Simulation summary

Crystal, Symmetry, Case, Method, Mean atomic volume [Å3/atom], expt.
YCuOS, Pmm2, at 20 GPa, DFT (PBEsol), 14.3, -
Si-III, -, -, WC, 18.1, volume = 18.26 Å³/atom (diffraction)